Calculated properties

When monoclinic TlInCl$_6$ [C2] (under biaxial strain of -1.2% in the (001) plane) is calculated with HSE06+BSE, the lowest direct exciton binding energy is 1.350 eV and the energy of the lowest optically active exciton is 2.756 eV.
When Co3NiAl2 [Cm] (-0.8% biaxial strain in the (100) plane) is calculated with DFT-r2SCAN, the lattice parameter a is 10.68 Å, the lattice constant b is 2.647 Å, the cell parameter along the c axis is 5.083 Å, the mass per unit volume is 6.840 g/cc, the mean nearest-neighbour distance is 2.475 Å and the shortest center-to-vertex distance in the Ni coordination polyhedron is 2.463 Å.
When monoclinic SiO$_2$ [Cc] (under biaxial strain of -0.75% in the (001) plane) is calculated with DFT-r2SCAN, the average volume per atom is 15 Å³/atom. When unstrained SiO2 (Cc) is measured, the volume is 14.65 Å³/atom (diffraction).
We ran rVV10 on monoclinic C$_4$H$_3$As$_3$ [Pc] and found that its conduction-band effective mass is 1.95 m0.
When monoclinic AgCu$_2$S$_2$O$_{10}$ [C2/m] (under 5 GPa) is calculated with DFT-PBEsol (remark: doubtful: a label or description may not fit the structure that was computed), the average volume per atom is 11 Å³/atom.
When SrMg2PbGe [I4mm] is calculated with optB88-vdW (remark: doubtful: the average over energy may be far from the value at the Fermi level itself, and can even change the other way), the density of states N(E) averaged over approximately E$_F$ ± 0.4 eV is 0.350 states/eV per atom.
When trigonal Al$_6$N$_4$PAs [P3m1] is calculated with DFT-r2SCAN, the formation energy is -1.0 eV/atom.
When Pt5LiAg2 [I4/mmm] (-1.5% biaxial strain in the (001) plane) is calculated with PET-MAD-S 1.6 (machine-learned potential), the average volume per atom is 15 Å³/atom.
When orthorhombic In$_5$AlP$_5$Sb [Pmm2] ([100] axis strained uniaxially by +1%) is calculated with GFN1-xTB (tight binding), the average volume per atom is 27 Å³/atom.
We ran r2SCAN+D3(BJ) on monoclinic Zr$_4$SnS$_{10}$ [C2/m] (same cell size and shape as Zr$_4$SnSe$_{10}$) and found that its calculated smallest direct gap is 1.439 eV.
We ran rSCAN on BaSrZr2O6 [Imm2] (-2% uniaxial strain along [100]) (remark: doubtful) and found that its directional harmonic mean hole mass ⟨1/m$_h$*⟩⁻¹ is 2.354 m0.
We ran PET-OMat-S (machine-learned potential) on hexagonal TiIn$_3$C$_3$ [P6$_3$/mmc] (same cell size and shape as ScIn$_3$C$_3$) and found that its elastic constant C$_{44}$ is 43.72 GPa, its Poisson's ratio (Voigt–Reuss–Hill average) is 0.376, its isotropic aggregate V$_P$ is 4.307 km/s, its polycrystalline shear wave velocity is 1.922 km/s and its Debye temperature from elastic constants is 257.5 K.
We ran DFT-r2SCAN on Ti2Pt2In [P4/mbm] and found that its R(589 nm) is 56.53 %, its extinction coefficient k at 589 nm is 3.458, its RI at 193 nm is 1.163 and its extinction coefficient k at 193 nm is 2.435.
When orthorhombic Zn$_2$HgSSe$_2$ [Cmc2$_1$] is calculated with Stillinger-Weber (force field), the average volume per atom is 24 Å³/atom.
When LiGaS2 [P-4m2] is calculated with PET-OMat-S (machine-learned potential), the E − E(I$\bar{4}$2d ordering) is 17.87 meV/atom.
We ran MACE-MPA-0 (machine-learned potential) on hexagonal SrZnSn [P$\bar{6}$m2] and found that its formation energy is -0.5 eV/atom.
We ran HSE06+D3 on C3H7PO2 [P-1] (at 4 GPa) and found that its calculated band gap E$_g$ is 5.2 eV.
We ran DFT-PBEsol on Tl2SbBi [R3m] and found that its average volume per atom is 38 Å³/atom.
When monoclinic Pt$_5$CoCu$_4$Bi$_2$ [Cm] is calculated with DFT-r2SCAN, the average volume per atom is 16 Å³/atom.
We ran HSE06+D3 on orthorhombic AlGaS$_2$Se [Cmc2$_1$] (under biaxial strain of -1.6% in the (010) plane) and found that its calculated band gap E$_g$ is 3.3 eV.
When monoclinic PdSnTeSe$_3$ [P2$_1$] ([010] axis strained uniaxially by -2%) is calculated with DFT-PBEsol, the E(ε) − E(0) is 1.415 meV/atom and the uniaxial stress (tension positive) is -1.165 GPa.
When orthorhombic MgTiAg$_4$ [Cmmm] ([100] axis strained uniaxially by +1.5%) is calculated with DFT (LDA), the density of states N(E) averaged over approximately E$_F$ ± 0.2 eV is 0.513 states/eV per atom.
When orthorhombic TiV$_4$ [Fmmm] (same cell size and shape as TiNb$_4$) is calculated with DFT-PBEsol, the total magnetic moment per atom is 0.1 μ_B/atom.
We ran MACE-MPA-0 (machine-learned potential) on rhombohedral FePt$_3$ [R$\bar{3}$m] and found that its bulk modulus K is 247 GPa.
When Fe5Pd [P-3m1] is calculated with PET-OMat-S (machine-learned potential), the average volume per atom is 12 Å³/atom.
When K2RbCs3As2 [P3m1] (lattice fixed to that of Cs3RbK2Sb2) is calculated with DFT-HSE06, the calculated smallest direct gap is 0.435 eV.
We ran HSE06+D3 on monoclinic Al$_2$TeS$_4$ [C2/m] and found that its calculated band gap E$_g$ is 2.5 eV.
We ran DFT-PBEsol on CdSc2SnO6 [R3] (+0.5% uniaxial strain along [0001]) and found that its median photon energy hν for optical transitions is 7.436 eV, its E(ε) − E(0) is 0.109 meV/atom and its uniaxial stress (tension positive) is 0.813 GPa.
When rhombohedral Ag$_3$Mn$_3$VSe$_8$ [R$\bar{3}$m] is calculated with DFT (LDA) (remark: doubtful: it includes the strain energy of another functional's geometry), the formation energy is -0.2 eV/atom.
When beta-FeB [Pnma] is calculated with DFT-r2SCAN, the total magnetic moment per atom is 1.0 μ_B/atom. Experimentally, it has a saturation moment per atom of 0.56 μB (extrapolated to 0 K).
We ran PET-OMat-S+D3(BJ) (machine-learned potential) on As2SSe2 [R-3m] and found that its minimum optical phonon frequency ω$_{min}$ at the Γ point (imaginary modes negative) is 60.05 cm⁻¹.
When trigonal ordered BaI$_{1.5}$Br$_{0.5}$ [P$\bar{3}$m1] is calculated with optB86b-vdW, the calculated smallest direct gap is 2.620 eV.